Simulation summary

## CsSbO2 (space group C2/c)
HSE06 results
ε_∞: 3.19
lowest zone-center optical phonon frequency: 41 cm^-1
maximum zone-center phonon frequency with LO-TO splitting: 671 cm^-1

## perovskite BaZrS3 (space group Pnma)
r2SCAN+rVV10 results
total (electronic + ionic) dielectric constant: 61.7
experiment: static permittivity = 80 (distorted perovskite (GdFeO3 type), single crystal, impedance spectroscopy)

## CaHf(NH2)6 (space group P-1)
r2SCAN+rVV10 results
magnetic moment: 0.00 Bohr magnetons per atom

## BiRhO3 (space group R3c)
r²SCAN results
mean atomic volume: 12.4 A^3/atom

## CsNa2PS4 (space group Pmn21)
r²SCAN results
electronic dielectric permittivity ε_el (r2SCAN meta-GGA): 3.66

## PmRu2CP (space group Cmcm)
PBEsol, fully quasi-harmonic results
mean linear thermal expansion coefficient at 300 K (full QHA, PBEsol): 6.9 ppm/°C

## Li2SeO4·H2O (space group P1)
r²SCAN results
density: 2.62 g cm⁻³
E_coh: 3.85 eV per atom
experiment: Li2SeO4(H2O) (P21): density = 2.56 g/cm³ (298 K)

## LiScF4 (space group I4/mcm)
HSE06 results
theoretical minimum direct band gap: 8.48 eV

## HfO2 (space group P-3m1)
r²SCAN results
formation energy per atom: -3.51 eV per atom
experiment: HfO2 (monoclinic, P21/c): formation enthalpy = -1144.7 kJ/mol (298 K)

## YPbH (space group P-6m2)
r²SCAN results
magnetic moment: 0.00 Bohr magnetons per atom

## YCoIn5 (space group P4/mmm)
r²SCAN results
magnetic moment: 0.00 Bohr magnetons per atom

## scheelite-type KTcO4 (space group I41/a)
r²SCAN results
formation energy per atom: -1.85 eV per atom
experiment: formation enthalpy = -1035.1 kJ/mol (298 K)

## CdGa2S4 (space group P-3m1)
r2SCAN+rVV10 results
mean atomic volume: 21.6 A^3/atom
experiment: CdGa2S4 (I-4): volume = 22.37 Å³/atom (diffraction)

## AcAgSn (space group P63/mmc)
r²SCAN results
magnetic moment: 0.00 Bohr magnetons per atom

## RhCdSb (space group F-43m)
PBEsol results
electron-phonon-coupling-weighted log-average phonon energy: 8.5 meV
London magnetic penetration depth of the defect-free crystal: 39 nm
ξ_clean: 245 nm
Fermi-surface variation of the superconducting energy gap Δ: 57 %
λ⟨ω²⟩: 92 meV²

## BaF6 (space group Fddd)
r²SCAN results
magnetic moment: 0.00 Bohr magnetons per atom

## Zr2N2IBr (space group Ama2)
r2SCAN+rVV10 results
density: 4.83 g cm⁻³
E_coh: 5.86 eV per atom

## cubic K2Sn2O3
r2SCAN+rVV10 results
B: 30 GPa
modulus of elasticity in shear: 21 GPa
tensile modulus: 50 GPa

## AgTeO2(NO3) (space group Pbcn)
r2SCAN+rVV10 results
maximum Brillouin figure of merit n⁷p²/(ρv): 798 10⁻⁹ m² s/kg
pressure coefficient of the mean refractive index: 18.99 10⁻³ per GPa
highest photoelastic stress coefficient: 61.88 per TPa
maximum acousto-optical figure of merit n⁶p²/(ρv³) for longitudinal sound waves: 35.4 10⁻¹⁵ s³/kg

## K2In7 (space group P-3m1)
r²SCAN results
formation energy per atom: -0.20 eV per atom

## ThMn2SiC (space group Cmcm)
r²SCAN results
square root of the Fermi-surface average of v_F²: 1.72 10⁵ m/s
majority-spin plasma frequency squared minus minority-spin plasma frequency squared: 0.0 eV²

## ScRhH3 (space group Pm-3m)
r²SCAN results
formation energy per atom: -0.53 eV per atom

## SrIrPb3 (space group I4mm)
r²SCAN results
formation energy per atom: -0.28 eV per atom

## K2Al2As2O7 (space group R-3m)
r2SCAN+rVV10 results
magnetic moment: 0.00 Bohr magnetons per atom